Computed values

| crystal | space group | system | experiment | functional | mean atomic volume [A^3/atom] |
|---|---|---|---|---|---|
| alpha-PbO2-type GeO2 | Pbcn, #60 | - | GeO2 (P42/mnm): volume 9.23 Å³/atom (diffraction) | PBE | 9.7 |
| Ti | Im-3m | - | volume 17.68 Å³/atom (298 K, diffraction) | PBE | 17.2 |
| W7Mo | C2/m | -1.6% uniaxial strain along [010] | - | SevenNet-l3i5 (machine-learned potential) | 16.1 |
| ordered Ge0.375Si0.625 | Cm, #8 | - | - | PBEsol | 21.0 |
| LiInO | P4/mmm, #123 | +1.5% equibiaxial strain in (001) | - | PBE | 14.2 |
| chalcopyrite CuInS2 | I-42d | - | volume 21.22 Å³/atom (diffraction) | r2SCAN | 21.2 |
| Ba3ZrTi2O9 | P4mm | +2% biaxial strain in the (001) plane | - | SCAN | 13.8 |
| ordered PdGe0.5Si0.5 | Pmc21, #26 | - | - | PBEsol | 15.2 |